DFT results

Compound, Space group, System, Method, Remark, Result, expt.
BeCd6Te7, #146, -, GGA-PBEsol, -, theoretical lowest direct band-gap energy E_dir 0.972 eV, -
Se6Te2VW3, #187, -, mBEEF, -, net magnetic moment μ 0.1 μB per atom, -
Ag6Co, R-3, -, MACE-MPA-0 (machine-learned potential), without LO-TO splitting, highest phonon wavenumber at q = 0 (without LO–TO splitting) 152 cm^-1, -
MoP, #194, -1% biaxial strain parallel to (0001), LDA, -, volume 14 Å^3/atom, unstrained MoP (P-6m2): volume = 14.35 Å³/atom (diffraction)